Calculated properties

The (100) surface of PbRuO4 [P-421m] (4.7 Å film) was studied in PBE, where its electron affinity equals 5.06 eV. Within MACE-MPA-0 (machine-learned potential), a neutral Cu interstitial in NbHfTe4 [P-6m2] (24-atom cell, from the pure elements) (remark: doubtful: it includes the strain energy of another functional's geometry) is found to have a formation energy of 0.27 eV. MoS₃Se₃W₂ [Cm, #8] was studied in optB88-vdW, where its theoretical smallest direct gap equals 1.465 eV. Within PBEsol, the (11-20) surface of hafnium tantalum nitride HfTaN₂ [P-6m2, #187] (6.0 Å film) is found to have a work function of 4.10 eV. Within LDA, the scandium yttrium oxide ScYO₃ [R3c, #161] is found to have a density of 4.900 g/cm³, a mean distance to the nearest neighbour of 2.076 Å, a lattice constant a of 5.500 Å, a lattice constant c of 14.12 Å and a mean distance from Y to its 6 nearest neighbours of 2.267 Å. Experiment gives ScYO3 (perovskite, Pnma) a density of 4.931 g/cm³ (from unit-cell volume). Within PBE, Cl₄H₈LiNa₃O₄ [C2/m, #12] is found to have a density of 1.740 g/cm³, a mean distance to the nearest neighbour of 1.491 Å, a lattice constant a of 8.317 Å, a lattice constant b of 8.017 Å, a lattice constant c of 8.293 Å and a β of the conventional cell of 90.11 °. the lithium carbide LiC₆ [P6/mmm, #191] was studied in PBEsol, where its formation energy equals -0.05 eV/atom. ordered InSe₀.₅S₀.₅ [Pmn2₁, #31] was studied in PBEsol, where its theoretical widest gap near the Fermi level equals 0.508 eV and its theoretical gap between filled and empty levels equals 0.508 eV. Within PBE+D3(BJ), the point defect Teᵢ⁰ in Bi₂Sb₂Se₃Te₃ [Cm, #8] (30-atom cell, from the pure elements) is found to have a formation energy of 2.18 eV. A freestanding sheet of MoSSe [C2/m, #12] (1 layer) was studied in r2SCAN+rVV10, where its theoretical band gap equals 1.78 eV. As measured, MoSSe (P3m1) has an optical gap of 1.78 eV (film, 1 layer, 0 K, photoluminescence of the neutral exciton). Within r2SCAN, the (11-20) surface of HfZrTiN3 [P3m1] (6.3 Å film) is found to have a surface energy of 2.88 J/m2. Within PBEsol, the point defect Au(Ni) (next to 8 Ni and 4 Pt) in intermetallic FePtNi₆ [P4/mmm, #123] (8.33% Au) is found to have a lattice constant a of 3.646 Å, a lattice constant c of 6.978 Å, a mean distance from the doped site to its 12 nearest neighbours of 2.622 Å and a change in volume per atom of 4.146 %. Within MACE-MPA-0 (machine-learned potential), a neutral H interstitial in 3C-SiC [F-43m] (54-atom cell, C-rich) is found to have a formation energy of 1.83 eV. The (10-11) surface of C [R-3, #148] (4.0 Å film, hydrogen-capped) was studied in PBEsol, where its ionization potential equals 4.60 eV. Within PBE, As₅Ga₃In₃P [P3m1, #156] is found to have a lattice constant a of 4.183 Å and a lattice constant c of 20.74 Å. Within HSE06@PBE, the (11-20) surface of ordered SnSe₀.₅Te₀.₅ [R-3m, #166] (8.7 Å film) is found to have an ionization potential of 4.79 eV. Within PBE, the (11-20) surface of ordered Ga₀.₅Al₀.₅As [P3m1, #156] (10.0 Å film) (remark: doubtful: it includes the strain energy of another functional's geometry) is found to have a surface energy of 0.56 J/m2. Within MACE-MPA-0 (machine-learned potential), the point defect Cdᵢ⁰ in ordered Cd₀.₇₅Zn₀.₂₅S [P-43m, #215] (32-atom cell, from the pure elements) is found to have a formation energy of 2.38 eV. Within PBEsol, a neutral H interstitial in B2 NiAl [Pm-3m] (32-atom cell) is found to have a largest shift of a host atom of 0.145 Å. B₃GaSb₄ [Pmm2, #25] was studied in PBE, where its volume equals 20.9 Å³/atom. Within PET-OMat-S+D3(BJ) (machine-learned potential), the point defect N(C) (site 4 of 5) in ordered Sn₀.₂Si₀.₈C [P3m1, #156] (1 in 15) is found to have a substitution energy of -0.74 eV. Within PBE, the point defect Te(S) in pyrite CuS₂ (6.25% Te) is found to have a lattice constant a of 5.885 Å, a mean distance from the doped site to its nearest neighbour of 2.371 Å and a change in volume per atom of 3.295 %. Within MACE-MPA-0 (machine-learned potential), Ga₄In₄SSe₆Te [Amm2, #38] is found to have a volume of 27.6 Å³/atom. Within PBEsol, the point defect Sb(S) (site 1 of 2) in Pt₃S₂Se₄ [P3m1, #156] (1 in 8) (remark: doubtful: it includes the strain energy of another functional's geometry) is found to have a substitution energy of 0.00 eV.